DFT results

We ran r2SCAN on an Al3NiZr2(10-11) slab in R-3m and found that its surface formation energy is 1.88 J m-2.
We ran r2SCAN+U on Fe11Ti5O24 in P1 and found that its crystallographic density D_x is 4.93 g/cc and its energy relative to competing phases is 18 meV/atom.
We ran r2SCAN on Tc2WSi in Fm-3m and found that its calculated band gap E_g is 0.00 eV.
When YBO3 in Pnma is calculated with G0W0 from r2SCAN, before the exciton, the calculated G0W0 band gap without excitonic effects is 7.68 eV.
When YScO3 in Pnma is calculated with the RPA on the volume (on r2SCAN's orbitals), the equilibrium volume V_0 within the random phase approximation (RPA) is 12.22 Å3/atom.
When zinc blende CdS in F-43m is calculated with HSEsol, the V/N is 24.6 Å3/atom. Experimentally, it has a volume of 24.81 Å³/atom (diffraction).
When Mo3Li2S4 in P1 is calculated with r2SCAN, the E_f is -1.08 eV per atom.
When SnPbCa2Te4 in R-3m is calculated with HSE06, the V/N is 33.3 Å3/atom.